{"compound": "BN", "space_group": "P63/mmc", "method": "revPBE+D3(BJ)", "V/N [Å^3/atom]": 5, "observed": "BN (F-43m): volume = 5.91 Å³/atom (diffraction)"}
{"compound": "YCdPb", "space_group": "F-43m", "method": "PBEsol", "V/N [Å^3/atom]": 28}
{"compound": "Hf2Si", "space_group": "I4/mcm", "method": "PET-OMat-S (machine-learned potential)", "V/N [Å^3/atom]": 19}
{"compound": "β-cristobalite SiO2", "space_group": "I-42d", "method": "PBEsol", "V/N [Å^3/atom]": 15, "observed": "SiO2 (P3121): volume = 12.56 Å³/atom (diffraction)"}
{"compound": "half-Heusler HfNiSn", "space_group": "F-43m", "system": "at 12 GPa", "method": "PBEsol", "V/N [Å^3/atom]": 17, "observed": "HfNiSn (F-43m) at ambient pressure: volume = 18.76 Å³/atom (diffraction)"}
{"compound": "ordered InAs0.75Sb0.25", "space_group": "I-42m", "method": "PBEsol", "V/N [Å^3/atom]": 30}
{"compound": "ordered Si0.5Ge0.5", "space_group": "P-6m2", "system": "ε_biax = +2.4% in the (0001) plane", "method": "r2SCAN", "V/N [Å^3/atom]": 22}
{"compound": "NaCl-type ScAs", "method": "PBEsol", "V/N [Å^3/atom]": 20, "observed": "volume = 20.39 Å³/atom (diffraction)"}
{"compound": "Ca2ZnN2", "space_group": "I4/mmm", "method": "r2SCAN", "V/N [Å^3/atom]": 16, "observed": "volume = 16.26 Å³/atom (diffraction)"}
{"compound": "rock-salt HfC", "space_group": "Fm-3m", "system": "ε_biax = +0.5% in the (110) plane", "method": "r2SCAN", "V/N [Å^3/atom]": 13}
{"compound": "HgTe", "space_group": "F-43m", "system": "at 2 GPa", "method": "PET-MAD-S 1.6 (machine-learned potential)", "V/N [Å^3/atom]": 34, "observed": "HgTe (F-43m) at ambient pressure: volume = 34.01 Å³/atom (diffraction)"}
{"compound": "TiSiC2", "space_group": "P-4m2", "method": "PBEsol", "V/N [Å^3/atom]": 12}
{"compound": "alpha-GeTe", "space_group": "R3m", "system": "+2% biaxial strain in the (0001) plane", "method": "rSCAN", "V/N [Å^3/atom]": 29, "observed": "unstrained GeTe (Fm-3m): volume = 26.81 Å³/atom (diffraction)"}
{"compound": "B2NAs", "space_group": "P-4m2", "system": "ε_biax = +1% in the (001) plane", "method": "r2SCAN", "V/N [Å^3/atom]": 10}
{"compound": "MgBeSe2", "space_group": "P3m1", "method": "MS2", "V/N [Å^3/atom]": 21}
{"compound": "Rb2PbCl6", "space_group": "Fm-3m", "method": "MACE-MPA-0 (machine-learned potential)", "V/N [Å^3/atom]": 33, "observed": "volume = 29.63 Å³/atom (diffraction)"}